Calculated properties

PBE+D3 gives wakefieldite (yttrium vanadate) a calculated E_gap of 2.92 eV. Measurements on YVO4 (I41/amd) find an optical gap of 4.0 eV (absorption edge, approximate). G0W0@HSE06 gives Rb2CuVS4 in Fddd (structure relaxed with r2SCAN+rVV10) a calculated E_gap of 2.67 eV. BEEF-vdW predicts that hafnium nickel stannide half-Heusler has a calculated E_gap of 0.38 eV. Experiment gives it a band gap of 0.22 eV (half-Heusler, approximate, undoped). G0W0@r2SCAN gives monoclinic NaSbS2 in C2/c (on the r2SCAN structure) a calculated E_gap of 1.99 eV. In experiments on it, the optical gap is 1.73 eV (at room temperature, by diffuse reflectance, on a powder). r2SCANh predicts that goslarite (ZnSO4·7H2O) has a calculated E_gap of 6.53 eV. B3LYP predicts that nickel tantalate (NiTa2O6) in P42/mnm (lattice parameters and atomic positions from r2SCAN+U) has a calculated E_gap of 4.67 eV. r2SCANh predicts that rhombohedral Bi2Te3 in R-3m has a calculated E_gap of 1.28 eV. Experiment gives Bi2Te3 (R-3m) a band gap of 0.13 eV (trigonal). PBE0 gives K3SmGa3B12S12I in P6322 (remark: 4f levels left out) a calculated E_gap of 4.15 eV. Experiment gives it an optical gap of 2.35 eV (diffuse reflectance).